Formula & Space group & Functional & Result & experiment \\
\hline
Ni2MnIn & Fm-3m & optB86b-vdW & lattice parameter a 6.005 Å & a = 6.069 Å (cubic L2_1 austenite, powder, 300 K, XRD) \\
Na3AlF6 & P21/c & PBEsol & lattice parameter a 5.414 Å; unit-cell edge length b 5.626 Å; cell parameter along the c axis 9.473 Å; lattice parameter β 124.69 deg & a = 5.392, b = 5.601, c = 7.756 Å (monoclinic alpha phase, powder, 5 K, P21/n setting, neutron diffraction, on the paper's own axes) \\
CuBaTeF & #129 & HSEsol & lattice parameter a 4.378 Å; cell parameter along the c axis 9.301 Å & a = 4.43, c = 9.371 Å (cell quoted from ICSD entry 245624) \\
γ-CuBr & #216 & r²SCANh & lattice parameter a 5.670 Å & a = 5.68 Å (cubic) \\
In$_2$Na$_2$GeS$_6$ & #9 & r²SCANh & lattice parameter a 12.147 Å; unit-cell edge length b 7.918 Å; cell parameter along the c axis 12.378 Å; lattice parameter β 108.64 deg & a = 12.165, b = 7.821, c = 12.236 Å (single crystal, 293 K, single-crystal X-ray diffraction, on the paper's own axes) \\
C15 Ir$_2$Nd & - & B3LYP & lattice parameter a 7.740 Å & a = 7.605 Å (C15 Cu2Mg type) \\
hashemite (CrBaO$_4$) & - & rVV10 & lattice parameter a 9.134 Å; unit-cell edge length b 5.557 Å; cell parameter along the c axis 7.349 Å & a = 9.117, b = 5.526, c = 7.335 Å (powder X-ray diffraction at ambient conditions, on the paper's own axes) \\
chalcopyrite InLiTe$_2$ & - & BEEF-vdW & lattice parameter a 6.572 Å; cell parameter along the c axis 12.933 Å & a = 6.419, c = 12.486 Å (tetragonal) \\
chalcopyrite SnZnSb$_2$ & - & LDA & lattice parameter a 6.209 Å; cell parameter along the c axis 12.484 Å & a = 6.273, c = 12.546 Å (chalcopyrite, 298 K) \\
β-CdP$_2$ & - & RPBE & lattice parameter a 5.429 Å; cell parameter along the c axis 20.174 Å & a = 5.29, c = 19.74 Å (tetragonal, ZnP2 type) \\
CaZn2N2 & P-3m1 & r2SCAN & lattice parameter a 3.440 Å; cell parameter along the c axis 5.977 Å & a = 3.464, c = 6.01 Å (powder X-ray diffraction) \\
cubic EuF$_2$ & - & vdW-DF3-opt2 & lattice parameter a 5.799 Å & a = 5.85 Å (cubic) \\
L12 Pt$_3$Er & - & r²SCANh & lattice parameter a 4.056 Å & a = 4.05 Å (ordered Cu3Au type) \\
A15 GaCr$_3$ & - & r²SCAN+rVV10 & lattice parameter a 4.833 Å & a = 4.645 Å (Cr3Si type) \\
thorium nitride Th$_3$N$_4$ & #166 & PBE & lattice parameter a 3.879 Å; cell parameter along the c axis 27.477 Å & a = 3.871, c = 27.385 Å (hR7) \\
cubic Laves phase Ir$_2$Lu & - & r2SCAN & lattice parameter a 7.463 Å & a = 7.443 Å (diffraction) \\
CsCuZrS3 & Cmcm & revPBE+D3 & lattice parameter a 3.719 Å; unit-cell edge length b 15.342 Å; cell parameter along the c axis 9.708 Å & a = 3.781 Å (single crystal, 293 K, single-crystal X-ray diffraction, on the paper's own axes) \\
orthorhombic ScPrO$_3$ & - & B3LYP & lattice parameter a 5.858 Å; unit-cell edge length b 8.119 Å; cell parameter along the c axis 5.652 Å & a = 5.78, b = 8.024, c = 5.607 Å (orthorhombic perovskite, Pnma setting, powder X-ray diffraction, on the paper's own axes) \\
TeI$_4$ & #141 & PBE & lattice parameter a 18.296 Å; cell parameter along the c axis 12.258 Å & a = 16.12, c = 11.2 Å (tetragonal, X-ray diffraction) \\
C40 VSi$_2$ & #181 & revPBE+D3 & lattice parameter a 4.455 Å; cell parameter along the c axis 6.247 Å & a = 4.562 Å (hexagonal) \\
InCl3 & C2/m & RPBE & lattice parameter a 6.712 Å; unit-cell edge length b 11.622 Å; cell parameter along the c axis 7.632 Å; lattice parameter β 106.19 deg & a = 6.415, b = 11.09, c = 6.292 Å (229.99 K, X-ray diffraction, on the paper's own axes) \\
Ce-Pt compound CePt$_2$ & #227 & RPBE & lattice parameter a 7.827 Å & a = 7.723 Å (C15 Cu2Mg type) \\
monoclinic WMgO$_4$ & - & PBE0 & lattice parameter a 4.691 Å; unit-cell edge length b 5.685 Å; cell parameter along the c axis 4.918 Å; lattice parameter β 90.67 deg & a = 4.689, b = 5.675, c = 4.928 Å (wolframite, powder x-ray diffraction, on the paper's own axes) \\
delta-MoN & P63mc & B3LYP & lattice parameter a 5.783 Å; cell parameter along the c axis 5.651 Å & a = 5.725, c = 5.608 Å (hexagonal, superstructure cell with doubled axes) \\